Compound & Symmetry & measured & Method & Volume [Å3/atom] \\
\hline
NbF5 (niobium pentafluoride) & C2/m & volume 14.72 Å³/atom (diffraction) & r2SCAN+D4 & 13.9 \\
antifluorite magnesium silicide & - & volume 21.34 Å³/atom (diffraction) & HSEsol & 20.9 \\